Calculated properties

GeSi11C12 (P-4m2, tetragonal) by r2SCAN => mean atomic volume 10.4 Å³/atom
SrB4O7 (Pmn2_1, orthorhombic) by r2SCAN => mean atomic volume 8.4 Å³/atom; vs lab value: volume = 8.37 Å³/atom (diffraction)
α′-NaV2O5 by r²SCAN+U => mean atomic volume 12.2 Å³/atom; vs lab value: volume = 12.25 Å³/atom (295 K, diffraction)
V8C7 (Fm-3m, cubic) by r2SCAN => mean atomic volume 9.4 Å³/atom
Li2HgSiSe4 (P-42m, tetragonal) by r²SCAN+rVV10 => mean atomic volume 23.9 Å³/atom
NaAg3Zn2Si2Se8 (P-4, tetragonal) by r2SCAN => mean atomic volume 24.5 Å³/atom
MgAs2Te4 (R-3m, rhombohedral) by vdW-DF-cx => mean atomic volume 27.8 Å³/atom
RbHf2TaO7 (Pnma, orthorhombic) by r²SCANh => mean atomic volume 15.6 Å³/atom
MgTa3N4 (P6_3/mmc, hexagonal) by r2SCAN => mean atomic volume 10.5 Å³/atom
MnVSiO4 (Imma, orthorhombic) by r²SCAN+U => mean atomic volume 10.2 Å³/atom
ZnInAl2As3Se (Pmm2) by HSE06 => mean atomic volume 24.3 Å³/atom
Hf2Zr3Ga3 (P63/mcm) by PBEsol => mean atomic volume 19.5 Å³/atom